Calculated properties

[PBE] Fe2PtNi5 (P4/mmm, #123), +1% uniaxial strain along [001]: average DOS within approximately ±0.2 eV of the Fermi level = 0.741 states/eV per atom, spin polarisation of the electronic states near the Fermi level = -59.80 %, maximum atom-resolved spin moment = 3.027 Bohr magnetons
[PBE] Sb2Al2P3As (Amm2), on the lattice of Ga2Al2P3As: average DOS within approximately ±0.2 eV of the Fermi level = 0.371 states/eV per atom
[LDA] KYIn2Sb2 (Pmm2), at 3 GPa: average DOS within approximately ±0.2 eV of the Fermi level = 0.303 states/eV per atom
[rev-vdW-DF2] GeZnO2 (P4/nmm, #129), on the lattice of SnZnO2: average DOS within approximately ±0.2 eV of the Fermi level = 0.117 states/eV per atom
[revPBE] L12 InPt3 (Pm-3m): average DOS within approximately ±0.2 eV of the Fermi level = 0.821 states/eV per atom, Fermi-surface average of v_F = 3.697 10⁵ m/s, G_VRH = 62.27 GPa, Young's modulus E in the Hill approximation = 168.0 GPa, single-crystal elastic constant C11 = 240.2 GPa, single-crystal elastic constant C12 = 158.6 GPa
[RPBE] Cr2CoGa (Fm-3m, #225), at 3 GPa: average DOS within approximately ±0.2 eV of the Fermi level = 1.157 states/eV per atom, Fermi-surface average of v_F = 1.801 10⁵ m/s, spin polarisation of the electronic states near the Fermi level = 63.97 %, maximum atom-resolved spin moment = 2.319 Bohr magnetons
[PBE] Nb2CN (P3m1, #156): average DOS within approximately ±0.2 eV of the Fermi level = 0.684 states/eV per atom
[PBE] fcc Cu: average DOS within approximately ±0.2 eV of the Fermi level = 0.300 states/eV per atom, Fermi-surface average of v_F = 10.86 10⁵ m/s
[PBE] Hf2N (P42/mnm, #136), +3% uniaxial strain along [001], other dimensions held: average DOS within approximately ±0.2 eV of the Fermi level = 0.452 states/eV per atom, ΔE vs. the undeformed cell = 16.13 meV atom⁻¹, σ (uniaxial, tension positive) = 10.81 GPa
[SCAN] HfTiGe2Si2 (C2), +1.6% uniaxial strain along [001]: average DOS within approximately ±0.2 eV of the Fermi level = 0.335 states/eV per atom
[LDA] Si3C2 (R3m, #160), -4.5% biaxial strain in the (0001) plane: average DOS within approximately ±0.2 eV of the Fermi level = 0.126 states/eV per atom
[WC] CuSbTe2 (R-3m): average DOS within approximately ±0.2 eV of the Fermi level = 0.333 states/eV per atom, Fermi-surface average of v_F = 8.275 10⁵ m/s
[LDA] Pd3Ge2 (P-6m2, #187), on the lattice of Ni3Ge2: average DOS within approximately ±0.2 eV of the Fermi level = 0.323 states/eV per atom
[LDA (VWN)] AgVTe2 (R-3m, #166), on the lattice of AgSbTe2: average DOS within approximately ±0.2 eV of the Fermi level = 1.177 states/eV per atom, Fermi-surface average of v_F = 1.464 10⁵ m/s, spin polarisation of the electronic states near the Fermi level = 86.68 %, maximum atom-resolved spin moment = 2.176 Bohr magnetons
[PBEsol] YCd3 (Fm-3m, #225), at 3 GPa: average DOS within approximately ±0.2 eV of the Fermi level = 0.307 states/eV per atom, Fermi-surface average of v_F = 8.588 10⁵ m/s
[PBEsol] antiperovskite Fe3RhN: average DOS within approximately ±0.2 eV of the Fermi level = 0.962 states/eV per atom, spin polarisation of the electronic states near the Fermi level = -21.43 %, maximum atom-resolved spin moment = 2.295 Bohr magnetons
[vdW-DF-cx] PtPdNi2Ge4 (Pm, #6), +4.5% shear strain between [100] and [010]: average DOS within approximately ±0.2 eV of the Fermi level = 0.349 states/eV per atom
[PBE] gamma′-Ni3Al (Pm-3m, #221), at 16 GPa: average DOS within approximately ±0.2 eV of the Fermi level = 0.877 states/eV per atom, Fermi-surface average of v_F = 2.434 10⁵ m/s, spin polarisation of the electronic states near the Fermi level = -29.44 %, maximum atom-resolved spin moment = 0.216 Bohr magnetons [experiment: Ni3Al (cubic Cu3Au type (L1_2), Pm-3m) at ambient pressure: ordered moment 0.075 μB (for Ni, magnetisation)]
[r2SCAN] NaTl-type LiCd (Fd-3m, #227): average DOS within approximately ±0.2 eV of the Fermi level = 0.316 states/eV per atom, Fermi-surface average of v_F = 10.80 10⁵ m/s
[PBE] CdCoO2 (Pmc21): average DOS within approximately ±0.2 eV of the Fermi level = 0.276 states/eV per atom, spin polarisation of the electronic states near the Fermi level = -82.40 %, maximum atom-resolved spin moment = 2.681 Bohr magnetons
[rVV10] Mg6LuSc (P-6m2, #187): average DOS within approximately ±0.2 eV of the Fermi level = 0.873 states/eV per atom
[LDA] MgHfP2 (R-3m, #166): average DOS within approximately ±0.2 eV of the Fermi level = 0.181 states/eV per atom, Fermi-surface average of v_F = 6.444 10⁵ m/s
[PW91] A15 V3Si, -2% biaxial strain in the (001) plane: average DOS within approximately ±0.2 eV of the Fermi level = 1.312 states/eV per atom
[PBEsol] Cu2AuAl (Fm-3m, #225), at 7.5 GPa: average DOS within approximately ±0.2 eV of the Fermi level = 0.250 states/eV per atom, Fermi-surface average of v_F = 12.64 10⁵ m/s
[PBEsol] MnFePd3Ni3 (P-4m2, #115), +0.5% biaxial strain in the (001) plane: average DOS within approximately ±0.2 eV of the Fermi level = 0.685 states/eV per atom, spin polarisation of the electronic states near the Fermi level = -39.95 %, maximum atom-resolved spin moment = 3.688 Bohr magnetons, ΔE vs. the undeformed cell = 0.413 meV atom⁻¹, half-trace of the in-plane stress tensor (compression negative) = 1.180 GPa
[revTPSS] LuYZrTa (Pmm2, #25), -1.5% biaxial strain in the (001) plane: average DOS within approximately ±0.2 eV of the Fermi level = 1.137 states/eV per atom, Fermi-surface average of v_F = 2.394 10⁵ m/s
[r2SCAN+rVV10] PtNiGeSi (Pm), +2% biaxial strain in the (100) plane: average DOS within approximately ±0.2 eV of the Fermi level = 0.274 states/eV per atom
[PBE] AlBNAs (P3m1, #156): average DOS within approximately ±0.2 eV of the Fermi level = 0.145 states/eV per atom
[LDA] CoPdGeSi (Pmn21, #31), on the lattice of CoNiGeSi: average DOS within approximately ±0.2 eV of the Fermi level = 0.256 states/eV per atom
[vdW-DF-cx] PtSi (P213, #198): average DOS within approximately ±0.2 eV of the Fermi level = 0.250 states/eV per atom
[PBE] Co3PdFe2 (P3m1, #156): average DOS within approximately ±0.2 eV of the Fermi level = 0.997 states/eV per atom, spin polarisation of the electronic states near the Fermi level = -66.40 %, maximum atom-resolved spin moment = 2.631 Bohr magnetons
[rev-vdW-DF2] BePbSTe (R3m, #160), +2.4% uniaxial strain along [11-20] (remark: doubtful): average DOS within approximately ±0.2 eV of the Fermi level = 0.270 states/eV per atom